compound  symmetry  system  functional  theoretical band gap [eV]  experiment
Janus SnSSe  P3m1, No. 156  2D sheet, 1 layer thick  HSEsol  1.6  SnSSe (alloy, P-3m1): band gap 1.59 eV (nanostructure, diffuse reflectance)
alpha-MoSi2  I4/mmm  -  rVV10  0.0  -
TiNb2CN2  Imm2, No. 44  -  PBEsol  0.0  -
TaVO4  Cmmm, No. 65  (100) surface plane, 13.1 Å thick layer  vdW-DF  0.0  -
TaNbO5  Pmn21, No. 31  -  HSE06  3.6  -
Ru5Pt  Pmmn, No. 59  (010) surface plane, 12.9 Å thick layer  r2SCAN  0.0  -
face-centered cubic In  -  (110) surface plane, 9.8 Å thick layer  PBE  0.0  bulk In (phase not stated): band gap 0 eV (a metal, no gap)
CdTeMoO6  P-421m, No. 113  2D sheet, 2L  HSE06@PBE  4.5  bulk CdTeMoO6 (tetragonal, P-421m): band gap 3.59 eV
ZrHfO4  P2/c, No. 13  -  PBEsol  4.1  -
In3GaAs2Sb2  Pmm2, No. 25  -  PBE  0.0  -
KAlTe2  I4/mcm, No. 140  -  PBEsol  1.6  -
CoCu  P-6m2  (11-20) surface, 5.0 Å film  vdW-DF-cx  0.0  -
MgZnO2  R3m, No. 160  -  HSE06@PBE  3.5  MgZnO2 (alloy, P63mc): band gap 4.5 eV (film)
MgZnF4  Cmmm, No. 65  (100) surface plane, 9.7 Å thick layer  optB88-vdW  4.4  -
AlIn2GaTe3Se  Immm  -  optB86b-vdW  0.0  -
Ti2NbAl8  Cm, No. 8  -  LDA  0.0  -
MgCd2S3  Imm2, No. 44  (010) surface plane, 18.4 Å thick layer  PBE  1.9  -
SiGe  Pmna, No. 53  (100) surface plane, 6.0 Å layer with hydrogen surface passivation  GLLB-SC  2.2  Si0.5Ge0.5 (alloy, amorphous): optical gap 1.43 eV (film, hydrogenated a-Si,Ge:H, about 50 at.% Ge, magnetron sputtered, Tauc plot)
GeC  P-6m2  -  rev-vdW-DF2  1.3  -
Pd3P2S8  P-3m1  sheet, 2 layers  r²SCAN+D3(BJ)  1.9  Pd3P2S8 (P-3m1): optical gap 2.57 eV (nanostructure, 2 layers, UV-Vis absorption onset)
GaAlN2  R-3m  (11-20) surface, 8.8 Å film  HSE06@PBE  1.5  -
Ga2Se3  R-3c, No. 167  -  MS2  0.0  Ga2Se3 (β, Cc): band gap 1.98 eV (300 K, electrical)
ScInS3  Cm, No. 8  -  HSE06  2.0  -
K4HfCS6  Imm2, No. 44  (010) surface plane, 5.7 Å thick layer  HSE06@PBE  2.9  -
Li3PSe4  I-42m, No. 121  (100) surface plane, 11.9 Å thick layer  HSE06  2.3  -
Y3GaSc6N10  Pm, No. 6  -  HSEsol  1.2  -
orthorhombic SiP  -  2D sheet, 2L  HSE06@PBE  2.1  bulk SiP (Cmc21): band gap 1.71 eV
K2PdCl6  Fm-3m, No. 225  (111) surface plane, 17.2 Å thick layer  HSE06@PBE  2.5  -
epsilon-InSe  -  2D sheet, 2L  optB86b-vdW  1.0  InSe (P-6m2): optical gap 2.84 eV (film, 1 layer, 300 K, photoluminescence)
CrPAs  C2/m, No. 12  -  PBEsol  0.0  -
PbCdTe2  R-3m  (11-20) surface, 9.0 Å film  PBEsol  0.5  -
In2Te5  Cmc21  sheet, 1 layer  HSE06@PBE  1.6  -